Computed values

ordered Ge1.5Si1.5N4 [P-6], neutral N vacancy (next to 3 Si), 28-atom simulation cell, with respect to the elemental phases by DFT (PBE) → formation energy 5.4 eV
ordered Sn0.25Si0.25Ge0.5 [P6_3mc] by DFT (PBEsol) → unit cell dimension a 4.123 Å, c lattice constant 13.55 Å, density 4.861 g/cm³, mean nearest-neighbor separation 2.479 Å, d_min (non-H atoms only) 2.426 Å
ordered Mg3PSb0.5As0.5 [C2/m] by DFT (PBEsol) → average volume per atom 23 Å³/atom
C1 N2 Ti3 [P-3m1], (10-10) facet, d_slab = 7.9 Å by r2SCAN meta-GGA (remark: doubtful: it includes the strain energy of another functional's geometry) → surface energy 3.2 J/m^2
Ag1 Au1 Cu2 La4 Se8 [P2] by DFT (PBEsol) (remark: doubtful: the cell and its end members may not have kept one structure) → ΔH_mix relative to La2AuCuSe4 (Pma2) and La2AgCuSe4 (Pma2) 0.071 meV atom⁻¹
Sb4SSe2Te3, neutral Se vacancy (3-fold site) in a sheet, 20-atom cell by HSE06@PBE (remark: doubtful) → ionization energy 4.2 eV
ordered MoVSe0.5Te3.5 [P3m1], substitutional Fe on the Mo site (site 1 of 2), 25% Fe-doped by r²SCAN+rVV10 → N(E) within ~0.4 eV of EF 0.306 states/eV per atom, electron spin polarization in an energy window around EF 22.82 %, total magnetic moment per cell 6.299 μB, maximum site-projected spin moment 2.556 μB
ordered In0.6Ga0.4As0.6Sb0.4 [R3m], (11-20) facet, d_slab = 4.3 Å by PET-OMat-S+D3(BJ) (machine-learned potential) → surface energy 0.5 J/m^2
Al8Te4SeS3, sheet by GLLB-SC → hole effective mass mh* harmonically averaged over directions 0.235 m₀
ordered BiSbSe0.5Te2.5 [C2/m] by PBE+D3(BJ) → calculated band gap 0.0 eV
C1 N2 Nb1 Zr2 [Cm] by DFT-LDA → N(E) within ~0.4 eV of EF 0.478 states/eV per atom
rock-salt PbTe [Fm-3m], neutral Pb vacancy, 32-atom cell, Te-rich by PET-OMat-S (machine-learned potential) → formation energy 0.9 eV
Br1 I1 Ni1 [R3m], neutral I-on-Br antisite defect, 24-atom simulation cell, with respect to the elemental phases by SevenNet-l3i5 (machine-learned potential) (remark: doubtful: it includes the strain energy of another functional's geometry) → formation energy 0.4 eV
Al2 N1 P1 [P3m1], neutral P vacancy, -2% biaxial strain in the (0001) plane of the ordered structure, 36-atom supercell by PW91 → total magnetic moment per cell 1.044 μB, maximum site-projected spin moment 0.457 μB
rock salt ZrN [Fm-3m], substitutional P on the N site, site fraction 1/16 by MACE-MPA-0 (machine-learned potential) → substitution energy 2.0 eV
SrSi2 [P4332], (001) surface, 8.1 Å film by WC → vacuum work function 3.4 eV
ordered InP0.5Sb0.5 [R3m] by DFT (PBEsol) → G_Hill 23.77 GPa, VRH-averaged elastic modulus E 61.79 GPa, C11 86.10 GPa, C12 35.52 GPa, C13 30.22 GPa, C33 98.50 GPa
alpha-Co, (0001) facet, d_slab = 12.1 Å by rSCAN → vacuum work function 5.1 eV; vs expt.: work function = 5.2 eV (single crystal, (0001) face, angle-resolved photoemission)
Zr4CN3 [C2/m] by r²SCAN+D3(BJ) (remark: doubtful: it includes the strain energy of another functional's geometry) → E_form -1.7 eV atom⁻¹
thorite (ThSiO4), (110) facet, d_slab = 5.0 Å by r²SCAN+SOC → conduction band minimum below the vacuum level 2.7 eV
ordered Sc0.5In0.25Ga0.125Al0.125N [Cm] by DFT (PBE) (remark: doubtful: it includes the strain energy of another functional's geometry) → ΔH_mix relative to Sc4In3AlN8 (Cm) and Sc4Ga3AlN8 (Cm) 5.042 meV atom⁻¹
cadmium mercury zinc sulfide CdHgZnS3 [Imm2], (010) facet, d_slab = 5.9 Å by DFT-LDA → conduction band minimum below the vacuum level 4.5 eV
ordered TaMoS2.5Te1.5 [Cm], substitutional Br on the S site (site 3 of 5), site fraction 1/10 by PBE+D3(BJ) (remark: doubtful) → N(E) within ~0.4 eV of EF 0.368 states/eV per atom
ordered BiSbS1.5Te1.25Se0.25 [Pm] by r²SCAN+D3(BJ) → conduction-band effective mass 0.34 m₀
copper chromium bromide CuCrBr4 [P2/m] by HSEsol → maximum site-projected spin moment 3.015 μB
ordered Mg0.5Zn0.5O [P3m1], (11-20) facet, d_slab = 4.9 Å by optB86b-vdW → ionization energy 5.9 eV
GeSi2 [C2/m], (100) surface, 5.8 Å film, hydrogen-capped by DFT-LDA → conduction band minimum below the vacuum level 3.6 eV
Mn-Ga compound Mn3Ga [P6_3/mmc] by DFT-LDA → N(E) within ~0.2 eV of EF 1.482 states/eV per atom, electron spin polarization in an energy window around EF 37.29 %, maximum site-projected spin moment 0.705 μB; vs expt.: Mn3Ga (I4/mmm): ordered moment = 3 μB (powder, for Mn, neutron diffraction)
gallium aluminum nitride GaAl2N3 [Cmc2_1] by DFT (PBEsol) → average volume per atom 11 Å³/atom
barium manganese arsenide BaMn2As2 [I4/mmm], (101) facet, d_slab = 11.2 Å by DFT (PBE) (remark: not the ground state) → vacuum work function 3.8 eV
S1 Se1 W1 [R3m], 2D slab, thickness of 3 layers by HSE06@PBE (remark: doubtful) → conduction band minimum below the vacuum level 3.0 eV
ordered In0.5Ga0.25Al0.25Sb [Cm] by DFT (PBE) → mean interatomic distance between gallium and its 4 nearest neighbouring atoms 2.711 Å, mean interatomic distance between indium and its 4 nearest neighbouring atoms 2.856 Å